First-principles data

tetragonal CaZnSiGeN4 (I-4) by GGA-PBEsol → mean electronic relative permittivity 5.638, long-wavelength refractive index (mean over directions) 2.374, birefringence (extraordinary less ordinary index) -0.028
rhombohedral Mn2Cr3AlSe8 (R-3m) by HSE → calculated band gap 1.17 eV
rhombohedral LaTlSeTe (R3m) by rSCAN (remark: doubtful: it includes the strain energy of another functional's geometry) → formation energy -1.50 eV per atom
orthorhombic Ti4C3O (Cmmm), neutral C vacancy defect (Vac_C) (site 1 of 2), 32-atom simulation cell by r²SCAN+D3(BJ) → density of states within about 0.4 eV of the Fermi level 0.337 states/eV per atom
CrRh3 (P-6m2), Ni substituting for Rh (next to 3 Cr and 9 Rh), 1 in 27 by HSE → density of states within about 0.4 eV of the Fermi level 0.722 states/eV per atom
PtNi3Al4 (I4/mmm) by r²SCAN → lattice constant a 4.103 Å, lattice constant c 11.84 Å
IrGe2 (Fm-3m), neutral Ir vacancy, 24-atom cell, Ge-rich by rev-vdW-DF2 → formation energy 1.15 eV
monoclinic MgCu2SiSSe3 (Cm), (010) facet, 4.0 Å thin film by GGA-PBEsol → electron affinity 3.39 eV
rhombohedral Y4Ir2Pd (R-3m), (10-11) facet, 8.2 Å thin film by HSE → work function 2.72 eV
Fe5Ga (C2/m), (100) surface, 10.3 Å film by GGA-PBEsol → density of states within about 0.2 eV of the Fermi level 0.877 states/eV per atom, spin polarisation near the Fermi level -23.14 %, largest spin moment on one atom 2.623 μB
BaBi2O6 (Fddd), (010) surface, 6.1 Å film by r²SCAN → surface energy 0.79 J/m²
tetragonal Ti2Mn2Ir2ZnAl (P-4m2) by r²SCAN (remark: doubtful) → density of states within about 0.4 eV of the Fermi level 0.726 states/eV per atom, spin polarisation near the Fermi level -26.90 %, largest spin moment on one atom 3.659 μB
In8PAs6Sb (Pmm2), neutral F interstitial, 32-atom cell by r²SCAN → largest shift of a host atom 0.272 Å
eta-Ti3N2, (11-20) facet, 7.5 Å thin film by LDA → density of states within about 0.2 eV of the Fermi level 0.655 states/eV per atom
trigonal MgPb3Sn2Se6 (P3m1) by GGA-PBEsol → elastic constant C33 83.12 GPa, elastic constant C44 44.74 GPa, Poisson's ratio (Hill average) 0.275
Sr2CoNbO6 (Fm-3m), Zn substituting for Co, 1 in 4 by r²SCAN (remark: doubtful: the cells may be in different spin or electronic states, so their differences needn't come from the stated change) → calculated widest gap near the Fermi level 0.767 eV
monoclinic Li4Ti5O12 (C2/c), Ga incorporated on the Ti sublattice (Ga_Ti) (site 1 of 3), 1-in-10 replacement by r²SCAN+D3(BJ) → calculated widest gap near the Fermi level 2.008 eV, calculated gap between filled and empty levels 0.952 eV; vs experimental value: Li4Ti5O12 (alloy, Fd-3m): band gap = 3.14 eV (film, 295 K, spectroscopic ellipsometry)
tetragonal TaNb2W3 (P4/mmm), (110) facet, 6.8 Å thin film by PET-OMat-S (machine-learned potential) → surface energy 2.76 J/m²
wurtz-stannite Ag2CdGeS4, Cl incorporated on the S sublattice (Cl_S) (site 1 of 3), 1-in-16 replacement by r²SCAN → lattice constant a 7.787 Å, lattice constant b 7.169 Å, lattice constant c 6.686 Å, mean distance from the doped site to its 4 nearest neighbours 2.732 Å, change in volume per atom 1.451 %
tetragonal TaAl (I41/amd), (001) facet, 10.7 Å thin film by HSE → work function 4.07 eV
GeSi11 (R3), N substituting for Ge, 1 in 4 by PET-OMat-S (machine-learned potential) → substitution energy 1.03 eV
tetragonal RhCo2Pt (I-4m2), (100) facet, 5.5 Å thin film by HISS → magnetic moment 1.50 μB per atom
monoclinic ZrICl (C2/m), Br incorporated on the Cl sublattice (Br_Cl), 12.5% Br-doped by LDA (remark: doubtful: the k-points may have missed a band edge, or a crossing of bands) → calculated widest gap near the Fermi level 0.472 eV, calculated gap between filled and empty levels 0.472 eV
Cu5In (P-62m) by r²SCAN+D3(BJ)-ATM → density of states within about 0.2 eV of the Fermi level 0.283 states/eV per atom